First-principles data

Compound	Space group	System	Method	Remark	Result	lab value
OsLi2Cl6	R-3	Ta substituting for Os, 1 out of 4	r2SCAN+D3(BJ)	-	energy of substitution -5.24 eV	-
YSc2In3N6	P4/mmm	neutral N vacancy (next to 6 In), 48-atom cell	HSE06 hybrid DFT	-	calculated E_gap (HOMO-LUMO) 0.000 eV	-
In3AgP2Se2	P-4m2	Cd substituting for In (next to 4 P), 1 out of 12	r2SCAN+rVV10	-	energy of substitution 0.86 eV	-
Pt5Zn4Ga	P4/mmm	(101) surface, 8.4 Å film	vdW-DF2	-	WF 5.19 eV	-
antifluorite lithium oxide	-	Sb substituting for Li, 1 out of 16	r2SCAN meta-GGA	-	calculated width of the largest electronic gap close to EF 1.718 eV; calculated E_gap (HOMO-LUMO) 1.718 eV	undoped Li2O (Fm-3m): band gap 8.0 eV
Nb2HfSi2 (1 0 0)	P4/mbm	thickness t = 13.6 Å	r2SCAN+SOC	-	DOS within ~0.2 eV of EF 0.560 states/eV per atom	-
ordered Mg0.25Zn0.75S0.875Se0.125	Cm	neutral missing Mg atom (site 2 of 2), 32-atom simulation cell	r2SCAN+rVV10	doubtful: the moment doesn't fit the electron count, so bands are partly filled on this k-mesh	calculated width of the largest electronic gap close to EF 2.384 eV; calculated E_gap (HOMO-LUMO) 0.000 eV	-
MgRa2Sb2	Ibam	Ba substituting for Ra, 1 out of 12	DFT (PBEsol)	doubtful: it relaxed to a cell whose proportions differ from the given one's by over 8%	calculated width of the largest electronic gap close to EF 0.658 eV; calculated E_gap (HOMO-LUMO) 0.658 eV	-